Calculations on orthorhombic ZrTi₂Ni₄Si₄ [Immm] with r²SCAN yield a volume of 13.2 Å³/atom. Calculations on AuHgS [C2/m] with r²SCAN yield a volume of 25.0 Å³/atom. Calculations on Sc4SiGeO10 [I-4m2] with MACE-MPA-0 (machine-learned potential) yield a volume of 13.1 Å³/atom. With r²SCAN, we obtain for orthorhombic VMoB₂ [Pmc2₁] a volume of 9.7 Å³/atom. Calculations on hexagonal TiNbAlN [P6̄m2] with r²SCAN yield a volume of 13.6 Å³/atom. Calculations on monoclinic NbTa₃C₂ [C2/m] with GGA-PBEsol yield a volume of 13.7 Å³/atom. Calculations on monoclinic CsRbAg₆Te₂S₂ [Cm] with MACE-MPA-0 (machine-learned potential) yield a volume of 35.6 Å³/atom. Calculations on cubic Po₂SO₃ [Pn3̄m] with r²SCAN yield a volume of 16.4 Å³/atom. Calculations on melilite-type Ba₂MgGe₂O₇ with GGA-PBEsol yield a volume of 16.1 Å³/atom. Calculations on monoclinic Ba₂Sr₂Au₄As₃P [C2] with HSE yield a volume of 26.0 Å³/atom. With PET-OMAD-S (machine-learned potential), we obtain for triclinic Ti₃Au₃Zn₃Al₂Ga [P1̄] a volume of 15.3 Å³/atom. Calculations on tetragonal Cu₂Ge [P4/nmm] with GGA-PBEsol yield a volume of 13.5 Å³/atom. With rev-vdW-DF2, we obtain for Ge2BiSb3Te8 [Pm] a volume of 31.6 Å³/atom. Calculations on monoclinic InAlGa₂As₂P₂ [Pm] with SCAN yield a volume of 22.7 Å³/atom. With MACE-MPA-0 (machine-learned potential), we obtain for CuAl2O4 [Fd-3m] a volume of 9.7 Å³/atom. When it is measured, the volume is 9.33 Å³/atom (diffraction). With Stillinger-Weber (force field), we obtain for ZnTe [F-43m] a volume of 28.4 Å³/atom. Experimentally, it has a volume of 28.22 Å³/atom (diffraction).